Simulation summary

In3Se4 (No. 166), at 3 GPa; BEEF-vdW; volume: 25 Å³/atom
Fr2CuCl5 (P4/mmm); DFT (r2SCAN); volume: 34 Å³/atom
SSc2Te2 (No. 8); rev-vdW-DF2; volume: 26 Å³/atom
PbSnTe2 (No. 123); DFT-LDA; volume: 31 Å³/atom
Al3Co (No. 194), +1.5% uniaxial strain along [0001]; MEAM (force field); volume: 15 Å³/atom
SeSn (No. 186); MACE-MPA-0 (machine-learned potential) (remark: doubtful); volume: 34 Å³/atom [expt.: SeSn (Fm-3m): volume = 27.27 Å³/atom (diffraction)]
Hg3SiS2F6 (P-3m1); rev-vdW-DF2; volume: 18 Å³/atom
LuNi2Ge2 (I4/mmm); MACE-MPA-0 (machine-learned potential); volume: 16 Å³/atom
HfTaO4 (P4/nmm), at 5 GPa; DFT (r2SCAN); volume: 10 Å³/atom
AlCoNbNi (No. 216), -1% biaxial strain in the (001) plane; revTPSS; volume: 13 Å³/atom
Ru7V6 (No. 166), -0.75% uniaxial strain along [0001]; DFT (PBEsol); volume: 13 Å³/atom
MnAl (Pm-3m); DFT (r2SCAN); volume: 14 Å³/atom
Ga5InP2Sb4 (No. 156); DFT (PBEsol); volume: 27 Å³/atom
Fe4Pt3Pd (C2/m); EAM (force field); volume: 13 Å³/atom
AuC4P3 (No. 46); rev-vdW-DF2; volume: 19 Å³/atom
GaInB6N8 (Pmm2), at 1 GPa; rev-vdW-DF2; volume: 10 Å³/atom
KNaO6Ta2 (No. 38), +1.5% biaxial strain in the (001) plane; MACE-MPA-0 (machine-learned potential); volume: 13 Å³/atom
bromoform (CHBr3) (No. 173), at 4.5 GPa; SevenNet-l3i5+D3(BJ) (machine-learned potential); volume: 19 Å³/atom
C8H7NS2 (P21); rVV10; volume: 11 Å³/atom
Sc2Se3 (Fddd), +3% uniaxial strain along [001]; BEEF-vdW; volume: 25 Å³/atom
Co3Fe2Mn5 (No. 123), +1% biaxial strain in the (100) plane; SevenNet-l3i5 (machine-learned potential); volume: 11 Å³/atom
InGaAl6As8 (Cm); hybrid DFT (HSE06); volume: 23 Å³/atom
Al2AsGaN2 (No. 156), +0.75% biaxial strain in the (10-10) plane; DFT (PBEsol); volume: 14 Å³/atom
CoCuSn (No. 107), at 8 GPa; r2SCAN+rVV10; volume: 13 Å³/atom